First-principles data

[PBE+D3(BJ)] Ga₄TeSe₂S (P3m1), P3m1 configuration, 12% heteroatomic pairs: energy relative to the P3m1 ordering with 25% unlike pairs = 0.084 meV/atom
[PBEsol+D3(BJ)] In₂Al₂As₃Bi (Pm): mean atomic volume = 26.7 Å³/atom
[DFT (PBEsol)] SiGe (Pmma), +3% biaxial strain in (010), no Poisson relaxation: frequency of the lowest Γ-point optical mode (negative values denote imaginary frequencies) = 102.4 1/cm
[DFT (PBEsol)] Sr₂SbNbTe₆ (P3̄m1): mean atomic volume = 33.8 Å³/atom
[MACE-MPA-0 (machine-learned potential)] GaCr₃ (Pm3̄n): formation energy per atom = -0.04 eV per atom [observed: formation enthalpy -47.1 kJ/mol (give or take 0.019, by high-temperature direct synthesis calorimetry)]
[PET-OMat-S (machine-learned potential)] Ge₄Si (I4̄m2): mean atomic volume = 23.1 Å³/atom
[r2SCAN meta-GGA] NbScLaNaO₆ (C2/m): shortest Sc–neighbor distance in the first coordination shell = 2.079 Å, longest Sc–X distance (X = first-shell neighbor) = 2.127 Å
[DFT-LDA] VBiSe₄ (P6̄m2) (remark: doubtful: the cell isn't fully relaxed): DOS near E_F (about ±0.2 eV) = 0.944 states/eV per atom, largest local magnetic moment (spin contribution) = 0.000 Bohr magnetons
[r2SCAN+D3(BJ)] SnWS₄ (P6̄m2), with the lattice vectors of WReS₄: avg. NN distance r_NN = 2.445 Å, mean distance between the tin site and the 6 closest atoms = 2.481 Å
[PET-MAD-S 1.6 (machine-learned potential)] MgZn4Se2Te3 (I-4m2): Hill shear modulus = 23.75 GPa, VRH-averaged elastic modulus E = 61.42 GPa, stiffness matrix element C11 = 86.78 GPa, stiffness matrix element C12 = 22.03 GPa, stiffness matrix element C13 = 39.76 GPa, stiffness matrix element C33 = 68.47 GPa
[HSE03] α-quartz SiO₂ (P3₁21): calculated band-gap energy = 7.26 eV [observed: band gap 8.9 eV (hexagonal, direct)]
[PBE+D3(BJ)] 1T-SnSe₂ (P3̄m1): crystallographic density D_x = 5.989 g/cm3, avg. NN distance r_NN = 2.732 Å, length of lattice vector a = 3.841 Å, c = 6.003 Å, mean distance between the tin site and the 6 closest atoms = 2.732 Å [observed: density 6.01 g/cm³ (trigonal), a = 3.81, c = 6.14 Å (single crystal)]
[revPBE] hexagonal diamond Sn: stiffness matrix element C44 = 17.05 GPa
[optB88-vdW] PdSe₂ (Pbca) (remark: doubtful: it includes the strain energy of another functional's geometry): E − E_pyrite = -0.160 meV/atom
[DFT (PBEsol)] rhombohedral Sb, (112̄0) plane strained biaxially by +2.25%: mean biaxial stress (tension positive) = 1.760 GPa
[PET-OMAD-S (machine-learned potential)] Ru₄NbTaTi₂ (P4/mmm): formation energy per atom = -0.49 eV per atom